First-principles data

Calculations on RhBaGe (Pnma) with r²SCAN yield a cell volume per atom of 27.4 Å³/atom.
Calculations on SrHF (P4/nmm) with r²SCAN yield a cell volume per atom of 16.4 Å³/atom.
Calculations on MgRb₃H₅ (Immm) with r²SCAN yield a cell volume per atom of 19.3 Å³/atom. When MgRb3H5 (P4/ncc) is measured, the volume is 22.23 Å³/atom (diffraction).
With r²SCAN, we obtain for TiIn₂O₅ (C2/m) a cell volume per atom of 12.0 Å³/atom.
Calculations on PbOF (P2/c) with optB86b-vdW yield a cell volume per atom of 16.1 Å³/atom.
With r²SCAN, we obtain for TlAsSe₂ (P2₁) a cell volume per atom of 30.0 Å³/atom. As measured, TlAsSe2 (P21/c) has a volume of 27.29 Å³/atom (293 K, diffraction).
Calculations on ZnHfS3 (Pnma) with r²SCAN yield a cell volume per atom of 22.7 Å³/atom.
Calculations on Pd₂TbP₂ (I4/mmm) with r²SCAN yield a cell volume per atom of 16.5 Å³/atom.
Calculations on BiNiHo (P4/nmm) (no spin) with r²SCAN yield a cell volume per atom of 22.0 Å³/atom.
Calculations on Pt₃TcB (P3̄m1) with r²SCAN yield a cell volume per atom of 13.3 Å³/atom.
Calculations on SrHCl (P4/nmm) with r²SCAN yield a cell volume per atom of 19.6 Å³/atom. In the lab, it shows a volume of 19.55 Å³/atom (diffraction).
Calculations on PbNaI₃ (P3m1) with r²SCAN+rVV10 yield a cell volume per atom of 39.5 Å³/atom.
Calculations on HfGeAs (P4/nmm) with PBEsol yield a cell volume per atom of 18.0 Å³/atom.
With r²SCAN, we obtain for CdErNaF₆ (P3) a cell volume per atom of 11.8 Å³/atom.
Calculations on TlCuI2 (I4/mcm) with HSE06+D3 yield a cell volume per atom of 29.4 Å³/atom.
With r²SCAN, we obtain for ordered Sr₀.₂₅Ca₀.₇₅O (R3̄m) a cell volume per atom of 14.6 Å³/atom.
With r²SCAN+rVV10, we obtain for ZnKP (P6₃/mmc) a cell volume per atom of 23.7 Å³/atom. In experiments on ZnKP (P63/mmc), the volume is 24.48 Å³/atom (diffraction).
Calculations on Al₈Pt₃Ti₂ (P4/mmm) with r²SCAN yield a cell volume per atom of 16.9 Å³/atom.
With r²SCAN, we obtain for Ni₄ThCa (P6/mmm) a cell volume per atom of 18.2 Å³/atom.
Calculations on chalcopyrite ZnSiAs₂ with r²SCAN+rVV10 yield a cell volume per atom of 21.2 Å³/atom.
With PBE, we obtain for Ir₅Th₄Ba (Cmcm) a cell volume per atom of 24.7 Å³/atom.
Calculations on IrZrSb (F4̄3m) with r²SCAN+rVV10 yield a cell volume per atom of 20.9 Å³/atom.
With r²SCAN, we obtain for Ca4PtO6 (C2/m) a cell volume per atom of 14.1 Å³/atom. Measurements on Ca4PtO6 (R-3c) find a volume of 12.87 Å³/atom (296 K, diffraction).
With HSE06+D3, we obtain for Ga₂CdS₄ (P4̄m2) a cell volume per atom of 22.2 Å³/atom. Measurements on Ga2CdS4 (I-4) find a volume of 22.37 Å³/atom (diffraction).